According to GFN1-xTB (tight binding), Al5P2As2Sb in R3m has a volume per atom of 22.1 Å3/atom.
According to HSE06, Cd4Hg2Se2TeS3 in C2 has a calculated lowest direct band-gap energy E_dir of 1.155 eV.
According to HSE06, ZnSr3O4 in Cmmm has a calculated bandgap of 3.46 eV.
At the PBEsol level, rhombohedral NbKO3 in R3m (remark: without LO-TO splitting) shows an ω_max(Γ) of 574 cm^-1. Measurements on it find a highest zone-centre phonon of 600 cm⁻¹ (A1(TO) frequency).
According to AM05, AlAgSiSe4 in I-4 has a formation energy from the elements of -0.51 eV per atom.
According to PBEsol, SnMg2SiN4 in I-4 has a formation energy from the elements of -0.82 eV per atom.
At the EAM (force field) level, Pd3W in I4/mmm (+2% axial strain in the [110] direction) shows a volume per atom of 15.8 Å3/atom.
At the r2SCAN level, ordered HgS0.5Te0.5 in P-4m2 shows a volume per atom of 30.6 Å3/atom.